Computed values

PBEsol run on GaAlP2 in P-4m2 (remark: without LO-TO splitting) finished: highest zone-center phonon = 434 cm-1
PBE run on WNi in P4/mmm, -3.6% biaxial strain in the (001) plane (remark: without LO-TO splitting) finished: highest zone-center phonon = 269 cm-1
PBEsol run on CdIn2S4 in Fd-3m (remark: without LO-TO splitting) finished: highest zone-center phonon = 351 cm-1 [measured: highest zone-centre phonon = 366 cm⁻¹ (spinel, single crystal, Raman, A1g mode)]
r2SCAN run on tungsten dinitride in P-6m2, +1% uniaxial strain along [1-100] (remark: without LO-TO splitting) finished: highest zone-center phonon = 1079 cm-1
PET-OMat-S (machine-learned potential) run on Ta4Co6RhCu in Cm (remark: without LO-TO splitting) finished: highest zone-center phonon = 365 cm-1
PBE+D3(BJ) run on 2H-SnS2 in P-3m1, -3.6% uniaxial strain along [1-100] (remark: without LO-TO splitting) finished: highest zone-center phonon = 344 cm-1 [measured: unstrained SnS2 (P-3m1): highest zone-centre phonon = 339 cm⁻¹ (single crystal, room-temperature far-infrared reflectivity)]
PBE run on SiGe in Pmma, -1.6% uniaxial strain along [001] (remark: without LO-TO splitting) finished: highest zone-center phonon = 470 cm-1 [measured: Si0.5Ge0.5 (diamond-type random alloy, Fd-3m): highest zone-centre phonon = 490 cm⁻¹ (film, 300 K, Raman scattering)]
PBE run on B20 ruthenium monosilicide (remark: without LO-TO splitting) finished: highest zone-center phonon = 436 cm-1